With DFT (r2SCAN), we obtain for 2H-WSe$_2$ a theoretical minimum direct band gap of 1.637 eV. Experiment gives it a smallest direct gap of 1.73 eV (2H).
Calculations on Sr2TiSnO6 (Fm-3m) (on the lattice of Ba2TiSnO6) with HSEsol yield a theoretical minimum direct band gap of 4.255 eV.
Calculations on wurtzite ZnO (P63mc) (-3% biaxial strain in the (0001) plane) with GW (G₀W₀@PBE) yield a theoretical minimum direct band gap of 1.921 eV. Experimentally, unstrained ZnO (P63mc) has a band gap of 3.37 eV (powder, 10 K, photoluminescence).
With hybrid DFT (HSE06), we obtain for Te$_2$MoO$_9$ (P-3m1) a theoretical minimum direct band gap of 1.773 eV.
With DFT (r2SCAN), we obtain for 4H-SiC (-1.2% biaxial strain in the (0001) plane) a theoretical minimum direct band gap of 3.751 eV. As measured, unstrained SiC (3C, F-43m) has a smallest direct gap of 6.0 eV (298 K).
With PBE0@PBE, we obtain for MgCdTe2 (P3m1) (-3% uniaxial strain along [11-20]) a theoretical minimum direct band gap of 2.829 eV.
With revTPSS, we obtain for monoclinic LiBO$_2$ (-2.25% uniaxial strain along [001], other dimensions held) a theoretical minimum direct band gap of 5.908 eV. When unstrained LiBO2 (P21/c) is measured, the optical gap is 7.56 eV (vacuum-UV transmission cutoff).
With HSE06@PBE, we obtain for NaH$_4$N$_3$C$_3$O$_4$ (P-1) a theoretical minimum direct band gap of 6.234 eV. In the lab, NaH4N3C3O4 (P-1) shows an optical gap of 5.06 eV (powder, UV/Vis absorption edge).